First-principles data

At the MACE-MPA-0 (machine-learned potential) level, Bi₂Sr₂O₇ [Imma] (remark: without LO-TO splitting) shows a highest-frequency Γ mode without LO–TO splitting of 638 1/cm. According to PBEsol, Ag₂SrSe₂ [R3̄m] has a calculated energy band gap of 0.00 eV. At the HSE06 level, Tl3ClBr2 [P-3m1] shows an E_form of -1.01 eV atom⁻¹. At the r2SCAN level, IrLu₂MgO₆ [R3̄] (using the MgLu₂CoO₆ cell parameters) shows a nearest-neighbor distance averaged over all atoms of 1.987 Å and a ⟨dNN⟩ (Ir site, 6-fold coordination) of 1.962 Å. According to r2SCAN, niobium arsenide [I4₁md] (under biaxial strain of +1.2% in the (100) plane) has a c of 11.92 Å, a calculated density of 7.818 g/cm3, a nearest-neighbor distance averaged over all atoms of 2.635 Å, a minimum first-shell distance around As of 2.632 Å, a maximum first-shell bond length around arsenic of 2.645 Å and an out-of-plane strain normal to (100) of -1.094 %. In the lab, unstrained NbAs (I41md) shows a = 3.45, c = 11.671 Å (single crystal, 295 K, single-crystal X-ray diffraction). In the lab, unstrained NbAs (tetragonal, I41md) shows a density of 7.93 g/cm³. According to SevenNet-0 (machine-learned potential), RuNaF₆ [P312] has a K0 of 13 GPa. According to r2SCAN, NbWRu6Si4 [I4/mmm] has a mean atomic volume of 13.3 Å^3/atom. According to PBEsol on HSE06 bands + SOC, ordered Si₀.₅Ge₀.₅ [P6̄m2] (at 3 GPa) (remark: doubtful) has an electron mobility averaged over all directions at 300 K of 231.2 cm2/V·s, a mobility of electrons within the basal plane at T = 300 K of 280.7 cm2/V·s, a μe along c at 300 K of 132.3 cm2/V·s, a μh (300 K, directional average) of 5634 cm2/V·s and a basal-plane hole mobility at 300 K of 7218 cm2/V·s. At the mBEEF level, Fe3Ge [Pm-3m] shows a mean atomic volume of 12.0 Å^3/atom. In experiments on Fe3Ge (P63/mmc), the volume is 12.21 Å³/atom (diffraction). According to PET-OMat-S (machine-learned potential), Ag₂Mg₃Sr [P6/mmm] has a lowest zone-center optical phonon frequency (negative if imaginary) of 64.27 1/cm. At the WC level, PdNiCa₂ [Fm3̄m] (using the Ca₂PtPd cell parameters) (remark: doubtful) shows a total magnetic moment per atom of 0.00 μB/atom. According to GAM, Pd₃ZrB [Pm3̄m] has a polycrystalline Poisson's ratio ν (Hill average) of 0.378, a polycrystalline longitudinal sound velocity of 4.952 km/s, a S-wave velocity of the polycrystalline material of 2.194 km/s and an elastic-constant Debye temperature TD of 297.6 K. According to PBEsol, HgSn3Te3Se [Amm2] (remark: without LO-TO splitting) has a highest-frequency Γ mode without LO–TO splitting of 138 1/cm. At the r2SCAN level, chalcopyrite copper aluminum diselenide shows a mean atomic volume of 21.6 Å^3/atom. In experiments on it, the volume is 21.54 Å³/atom (diffraction). According to r2SCAN, Zr2RuZn [P4/mmm] (on the lattice of Ti2RuZn) has an in-plane ρλ product of 13.88 10⁻¹⁶ Ω m² and a ρλ along the c-axis of 15.14 10⁻¹⁶ Ω m². At the PBEsol level, CuCsO₂ [Cmcm] shows a mean atomic volume of 21.4 Å^3/atom. Experiment gives CuCsO2 (Cmcm) a volume of 21.59 Å³/atom (diffraction). According to MACE-MPA-0 (machine-learned potential), AlFe₂Si [P4/mmm] (under biaxial strain of -3.6% in the (100) plane) has an energy relative to the unstrained structure of 36.79 meV/atom and a half-trace of the in-plane stress tensor (compression negative) of -15.21 GPa. According to r2SCAN, Mg₂Sr₃BaAs₄ [Cm] (uniaxially strained by +1.5% along [001]) has an energy relative to the unstrained structure of 0.968 meV/atom and an applied uniaxial stress (σ > 0 for tension) of 0.694 GPa. At the r2SCAN level, MoLa₆O₁₂ [R3̄] (biaxially strained by +1.5% in the (101̄0) plane, cell otherwise fixed) shows a static relative permittivity of 41.8. According to PBEsol, Ga₃In₂As₄P [I4̄m2] has a stiffness matrix element C33 of 99.44 GPa, a stiffness matrix element C44 of 46.39 GPa, a polycrystalline Poisson's ratio ν (Hill average) of 0.265, an empirically estimated Vickers hardness of 5.466 GPa, a polycrystalline longitudinal sound velocity of 4.634 km/s and a S-wave velocity of the polycrystalline material of 2.622 km/s. According to PBEsol, M'-yttrium tantalate (under biaxial strain of +2% in the (100) plane) has a lowest zone-center optical phonon frequency (negative if imaginary) of 106.1 1/cm, an average electronic part of the relative permittivity of 4.655 and a direction-averaged n(0) of 2.158. According to PBEsol, LiZnPS4 [I-4] has an E_form of -0.69 eV atom⁻¹. At the PBEsol level, CsAgAsCl6 [C2] (-0.5% uniaxial strain along [001]) (remark: without LO-TO splitting) shows a highest-frequency Γ mode without LO–TO splitting of 287 1/cm. At the PBEsol level, ZrSc₂Ba₃S₉ [P3̄m1] shows an E_form of -1.81 eV atom⁻¹. According to HSE12s, ZrTiCGe [P6̄m2] has a mean atomic volume of 14.7 Å^3/atom. According to r2SCAN, TiRu₂Ta [Fm3̄m] has a mean atomic volume of 15.1 Å^3/atom. According to r2SCAN, Ti₆CN₅ [P3̄m1] has an E_form of -1.81 eV atom⁻¹. According to r2SCAN+D4+SOC, AlGaAg₂Se₄ [I4̄2m] has an average electron effective mass of 0.12 m₀. According to PBEsol, ZrTaN₂ [P6̄2m] has a lowest zone-center optical phonon frequency (negative if imaginary) of 132.1 1/cm, a ρab (phonon-limited, 300 K) of 18.40 μΩ cm, a phonon contribution to the c-axis resistivity at 300 K of 38.22 μΩ cm, an EPC constant λ of 0.401 and an electron mean free path at 300 K of 5.324 nm. According to LDA, SbB3As4 [P-4m2] has a mean atomic volume of 16.7 Å^3/atom. At the PBEsol level, AcBr₂I [Cmcm] (remark: without LO-TO splitting) shows a highest-frequency Γ mode without LO–TO splitting of 145 1/cm. At the LDA level, CuPd₂Hf [P4/mmm] shows an E_form of -0.53 eV atom⁻¹.